First-principles data

DFT (PBE) run on Pt2Ir2GeSi3 (Pm) finished: volume = 15.3 Å³ per atom
DFT (PBE) run on Fe₂ErAs₂ (P4/nmm, No. 129) finished: lattice constant a = 4.077 Å, lattice constant c = 9.370 Å
HSE06@PBE run on La2PbHfO6 (R-3), at 3 GPa finished: calculated smallest direct gap = 3.639 eV
DFT (PBEsol) run on Co₃Ti₃Ge₂Si (P6̄, No. 174) finished: energy of formation = -0.73 eV per atom
r2SCAN+D3(BJ)-ATM run on diamond (carbon), biaxially strained by +3% in the (001) plane finished: lowest optical phonon at the zone centre (negative if imaginary) = 1250 cm⁻¹, mean electronic relative permittivity = 5.881, long-wavelength refractive index (mean over directions) = 2.425, birefringence (extraordinary less ordinary index) = -0.085 [expt.: unstrained C (diamond, Fd-3m): electronic permittivity 5.5 (table mostly at 300 K), refractive index 2.4 (optical); unstrained C (graphite, P63/mmc): size of the birefringence 0.5 (single crystal)]
rVV10 run on TaMoS4 (P-6m2) finished: density of states within about 0.2 eV of the Fermi level = 0.396 states/eV per atom
SCAN run on L12 Rh₃Hf, at 4 gigapascals finished: volume = 14.4 Å³ per atom [expt.: Rh3Hf (Pm-3m) at ambient pressure: volume 14.96 Å³/atom (diffraction)]
DFT (PBEsol) run on Cu2ClI (P3m1) finished: energy of formation = -0.31 eV per atom
r2SCANh run on gallium(II) sulfide (R3̄m, No. 166), (0001)-plane biaxial strain: +2.4%, cell clamped out of plane finished: calculated band gap = 1.87 eV [expt.: GaS (3-layer polytype, R-3m): band gap 2.55 eV (film, room-temperature photoluminescence)]
TPSS run on CdPbI₄ (P4/mmm, No. 123) (remark: doubtful: it includes the strain energy of another functional's geometry) finished: energy of formation = -0.47 eV per atom
PET-OMat-S (machine-learned potential) run on rock-salt AgF (Fm-3m) finished: volume = 15.8 Å³ per atom [expt.: volume 14.89 Å³/atom (diffraction)]
DFT (r2SCAN) run on NbZrN₂ (P6̄m2, No. 187), (0001)-plane biaxial strain: +3%, cell clamped out of plane finished: density of states within about 0.2 eV of the Fermi level = 0.463 states/eV per atom, mean Fermi velocity = 3.945 10⁵ m/s, energy relative to the unstrained cell = 42.40 meV/atom, mean in-plane stress, positive in tension = 18.73 GPa
DFT (PBEsol) run on Co2Ni3Cu2 (Cm), +1.6% uniaxial strain along [001], other dimensions held finished: mean distance to the nearest neighbour = 2.442 Å, shortest distance from Cu to its first shell of neighbours = 2.456 Å, longest distance from Cu to its first shell of neighbours = 2.586 Å
r2SCAN+rVV10 run on HfTe2 (P-3m1) finished: density of states within about 0.2 eV of the Fermi level = 0.146 states/eV per atom
DFT (PBEsol) run on Ba5Cl2Br8 (P4/n) (remark: without LO-TO splitting) finished: top optical phonon = 183 cm⁻¹
DFT (PBEsol) run on magnesium germanium nitride (P3m1, No. 156) finished: volume = 12.0 Å³ per atom
hybrid DFT (HSE06) run on magnesium oxide (F4̄3m, No. 216) finished: calculated band gap = 5.06 eV [expt.: MgO (cubic, Fm-3m): band gap 7.5 eV]
DFT (PBE) run on Al₇SrCaGe (P4mm, No. 99), constrained to the BaSrAl₇Ge lattice finished: mean distance to the nearest neighbour = 2.808 Å, mean distance from the Ca site to its 16 nearest neighbours = 3.515 Å
RPBE run on palladium ditelluride (P3̄m1, No. 164), biaxially strained by +3.6% in the (0001) plane finished: density of states within about 0.2 eV of the Fermi level = 0.507 states/eV per atom, mean Fermi velocity = 5.915 10⁵ m/s, energy relative to the unstrained cell = 20.86 meV/atom, mean in-plane stress, positive in tension = 3.415 GPa
r2SCAN+rVV10 run on Pb2HgTe3 (Imm2), on the lattice of Cd2HgTe3 finished: density of states within about 0.2 eV of the Fermi level = 0.311 states/eV per atom
SCAN run on Fe₂OF₃ (Cmcm, No. 63) (remark: not the ground state; doubtful) finished: density of states within about 0.4 eV of the Fermi level = 0.526 states/eV per atom, spin polarisation near the Fermi level = -99.97 %
GFN1-xTB (tight binding) run on W₄SSe₇ (P3m1, No. 156), biaxially strained by +1.6% in the (0001) plane finished: volume = 19.1 Å³ per atom
PET-MAD-S 1.6 (machine-learned potential) run on Be₂CdN₂ (P3̄m1, No. 164) finished: elastic constant C44 = 53.10 GPa, Poisson's ratio (Hill average) = 0.306, longitudinal speed of sound in a polycrystal = 7.022 km/s, transverse speed of sound in a polycrystal = 3.712 km/s, elastic Debye temperature = 596.8 K
DFT (PBE) run on GeSi₅C₆ (P31m, No. 157) (remark: without LO-TO splitting) finished: top optical phonon = 826 cm⁻¹
TPSS run on CoCuO4 (Amm2) finished: density of states within about 0.2 eV of the Fermi level = 0.695 states/eV per atom
hybrid DFT (HSE06) run on Pt₂SnS₆ (P3̄m1, No. 164), biaxially strained by -1% in the (0001) plane finished: calculated band gap = 0.95 eV
DFT (PBE) run on Ti₂NBr (P6̄m2, No. 187), biaxially strained by +1% in the (0001) plane finished: lowest optical phonon at the zone centre (negative if imaginary) = 140.4 cm⁻¹
PET-OMat-S (machine-learned potential) run on Fe₂CdSr₃O₆ (C2/m, No. 12), biaxially strained by +1.6% in the (100) plane finished: energy relative to the unstrained cell = 4.315 meV/atom, mean in-plane stress, positive in tension = 2.851 GPa
PBE+U run on Cr₂VSrO₇ (Pmmn, No. 59) finished: net moment = 0.46 μB per atom
DFT (PBE) run on antifluorite Li2Te (Fm-3m), at 0.5 GPa finished: mean electron mass = 0.36 electron masses
SevenNet-0 (machine-learned potential) run on WVO₅ (Pmc2₁, No. 26) (remark: without LO-TO splitting) finished: top optical phonon = 929 cm⁻¹
DFT (r2SCAN) run on In₁₂CuAg₂Au (Pmm2, No. 25), biaxially strained by -1.6% in the (100) plane finished: longest distance from Au to its first shell of neighbours = 2.977 Å, strain normal to the (100) plane = 1.637 %